Calculated properties

compound	symmetry	case	method	remark	result	measured
K2TaNbO6	Pm	neutral O vacancy (site 4 of 5), 30-atom cell	BLYP	-	calculated widest DOS gap near the Fermi level E_F 1.765 eV; calculated energy gap between occupied and unoccupied states 0.000 eV	undoped KTa0.5Nb0.5O3 (alloy): band gap = 3.6 eV
Ti3GeO8	No. 6	neutral vacant oxygen site (site 4 of 8), periodic cell with 24 atoms	HSE03	-	calculated widest DOS gap near the Fermi level E_F 2.990 eV; calculated energy gap between occupied and unoccupied states 2.990 eV	-
Mg3In2SiO8	No. 1	fluorine atom occupying an oxygen lattice site (site 3 of 8), sublattice concentration 1/16	optB88-vdW	-	calculated widest DOS gap near the Fermi level E_F 1.634 eV; calculated energy gap between occupied and unoccupied states 0.000 eV	-
Ge3Si7	Cm	As substituting for Si (site 5 of 7), 1 in 21	PBE	-	calculated widest DOS gap near the Fermi level E_F 0.378 eV; calculated energy gap between occupied and unoccupied states 0.000 eV	Si0.70Ge0.30 (alloy, amorphous): optical gap = 1.5 eV (film, hydrogenated amorphous alloy)
MgCdSSe	No. 156	-	HSE03	-	calculated widest DOS gap near the Fermi level E_F 2.232 eV; calculated energy gap between occupied and unoccupied states 2.232 eV	-
MgZn4S4Se	No. 8	-	HSE06@PBE	-	calculated widest DOS gap near the Fermi level E_F 2.768 eV; calculated energy gap between occupied and unoccupied states 2.768 eV	-
elemental silicon	No. 141	biaxially strained by +1% in the (001) plane	HSE06	-	calculated widest DOS gap near the Fermi level E_F 1.033 eV; calculated energy gap between occupied and unoccupied states 1.033 eV	unstrained Si (cubic, Fd-3m): band gap = 1.11 eV
Cu2GaAlO4	No. 164	biaxially strained by -3% in the (0001) plane	PBEsol	-	calculated widest DOS gap near the Fermi level E_F 1.425 eV; calculated energy gap between occupied and unoccupied states 1.425 eV	unstrained CuAl0.5Ga0.5O2 (alloy, R-3m): band gap = 2.84 eV (optical absorption)
Ga2PAs	No. 156	germanium atom occupying a gallium lattice site (site 4 of 6), sublattice concentration 1/18	HSEsol	doubtful	calculated widest DOS gap near the Fermi level E_F 0.858 eV; total magnetic moment per cell 0.499 μB; highest spin moment of any atom 0.053 μB	undoped Ga2PAs (alloy, F-43m): band gap = 2.0 eV (300 K)
SnBiSbTe4	R3m	Pb substituting for Bi, 1 in 4	LAK	-	calculated widest DOS gap near the Fermi level E_F 0.329 eV; calculated energy gap between occupied and unoccupied states 0.000 eV	-
Mg3CdZn2O6	No. 8	-	revTPSS	-	calculated widest DOS gap near the Fermi level E_F 1.310 eV; calculated energy gap between occupied and unoccupied states 1.310 eV	-
MgZn2O3	No. 36	neutral vacant oxygen site (site 3 of 3), periodic cell with 24 atoms	r2SCAN	-	calculated widest DOS gap near the Fermi level E_F 1.856 eV; calculated energy gap between occupied and unoccupied states 1.856 eV	MgZn2O3 (alloy, P63mc): band gap = 3.99 eV (film, optical transmission)
GaAl5P2As4	Cm	neutral As-on-P antisite, 36-atom cell	r2SCAN	-	calculated widest DOS gap near the Fermi level E_F 1.764 eV; calculated energy gap between occupied and unoccupied states 1.764 eV	-
HfZrO4	I41/a	neutral Zr interstitial, 24-atom cell	PBEsol	-	calculated widest DOS gap near the Fermi level E_F 1.752 eV; calculated energy gap between occupied and unoccupied states 0.715 eV	-
Ga3AlO6	No. 146	-	PBEsol	-	calculated widest DOS gap near the Fermi level E_F 3.318 eV; calculated energy gap between occupied and unoccupied states 3.318 eV	Al0.5Ga1.5O3 (alloy, monoclinic beta, C2/m): band gap = 5.15 eV (film, XPS energy loss onset)
2H-moly disulfide	-	-	WC	-	calculated widest DOS gap near the Fermi level E_F 0.716 eV; calculated energy gap between occupied and unoccupied states 0.716 eV	-